Mg1 Pb3 S4 (No. 12), (001) plane strained biaxially by +2%, remaining dimensions unchanged by rSCAN → conduction-band effective mass 0.28 m₀
YCl3 (Pmmn) by DSH → lowest photon energy hν with α ≥ 10 μm⁻¹ 7.641 eV, 589 nm reflectivity 6.916 %, refractive index at 589 nm 1.714, k at 589 nm 0.000, refractive index at 193 nm 1.941, k at 193 nm 0.000
Fe1 Ge4 Ni1 Y2 (No. 38) by DFT (PBEsol) → θ$_D$ from the mean sound velocity 296.2 K
Al4 Cd1 In2 La1 (No. 123), uniaxially strained by +3% along [110] by HSE12s → average DOS within approximately ±0.2 eV of the Fermi level 0.307 states/eV per atom
In1 S3 Y4 (No. 139) by PET-OMat-S (machine-learned potential) → formation energy from the elements -1.56 eV/atom
Ru7Mo3 (P-6m2), on the lattice of Ru7Co3 by r2SCAN meta-GGA → average DOS within approximately ±0.2 eV of the Fermi level 0.770 states/eV per atom
Pb2CoNbO6 (Fm-3m) by HSE06 hybrid DFT → formation energy from the elements -1.73 eV/atom
C4 Hf1 Si2 Zr1 (No. 156), +1.5% (0001) biaxial strain by PET-OMAD-S (machine-learned potential) → average volume per atom 13.4 Å3/atom
Co3 Si1 (No. 194), uniaxially strained by -3% along [1$\bar{1}$00] by DFT (PBEsol) → average DOS within approximately ±0.2 eV of the Fermi level 1.117 states/eV per atom, ΔE vs. the undeformed cell 11.47 meV atom⁻¹, stress along the uniaxial loading direction (positive for tension) -12.28 GPa
Pd8 Pt4 Ti1 Zr3 (No. 139) by GAM → average DOS within approximately ±0.4 eV of the Fermi level 0.754 states/eV per atom
Ir1 Ti1 (No. 123), uniaxially strained by -1.6% along [001] by r2SCAN meta-GGA → unit-cell parameter a 2.937 Å, c lattice constant 3.432 Å, calculated density 13.47 g cm⁻³, average nearest-neighbour interatomic distance 2.694 Å, d$_{min}$(Ir–first shell) 2.694 Å, longest Ir–neighbour distance in the first coordination sphere 2.937 Å; vs experiment: unstrained Ir1 Ti1 (P4/mmm): a = 2.948, c = 3.499 Å (diffraction)
Cd2 S1 Te4 Zn3 (No. 160) by r2SCAN meta-GGA → conduction-band effective mass 0.13 m₀